Mo<sub>3</sub>W (space group Immm) by PET-MAD-S 1.6 (machine-learned potential) => average volume per atom 16 Å3/atom
CaIO<sub>6</sub>RbSr (space group R3), under 5 GPa pressure by hybrid DFT (HSE06) => average volume per atom 15 Å3/atom
AgLaOSe (space group P4/nmm), under uniaxial strain of +2% in the [001] direction by DFT (r2SCAN) => average volume per atom 20 Å3/atom
Li<sub>5</sub>Pt (space group P-62m) by vdW-DF3-opt2 => average volume per atom 15 Å3/atom
AlSbTeZn (space group R3m) by PET-OMat-S (machine-learned potential) => average volume per atom 30 Å3/atom
C<sub>2</sub>P<sub>2</sub>Ta<sub>3</sub>Ti (space group P3m1) by vdW-DF-cx => average volume per atom 13 Å3/atom
MoNbRu (space group P4/nmm) by hybrid DFT (HSE06) => average volume per atom 16 Å3/atom
Cd<sub>2</sub>S<sub>2</sub>TeZn (space group Cm) by hybrid DFT (HSE06) => average volume per atom 26 Å3/atom
HfRu<sub>2</sub>Sb<sub>2</sub>Zr (space group P-4m2), under uniaxial strain of +2.4% in the [110] direction by MACE-MPA-0 (machine-learned potential) => average volume per atom 21 Å3/atom
Bi<sub>2</sub>SeTe<sub>2</sub> (space group C2/m) by r2SCAN+D3(BJ) => average volume per atom 33 Å3/atom
L12 Al<sub>3</sub>Ti, under uniaxial strain of +0.5% in the [110] direction by revTPSS => average volume per atom 15 Å3/atom
AlIn<sub>2</sub>Sb<sub>3</sub> (space group I-4m2) by DFT (LDA) => average volume per atom 32 Å3/atom
AgCuIn<sub>2</sub>S<sub>4</sub> (space group I-4), under 4 GPa pressure by PET-MAD-S 1.6 (machine-learned potential) => average volume per atom 22 Å3/atom
rock-salt TaC (space group Fm-3m) by N12 => average volume per atom 11 Å3/atom [expt.: volume = 11.04 Å³/atom (diffraction)]
Br<sub>3</sub>InMg (space group Pm-3m) by rev-vdW-DF2 => average volume per atom 29 Å3/atom [expt.: Br3InMg (Pnma): volume = 28.69 Å³/atom (diffraction)]
Ti<sub>2</sub>Zn (space group P-62m) by optPBE-vdW => average volume per atom 16 Å3/atom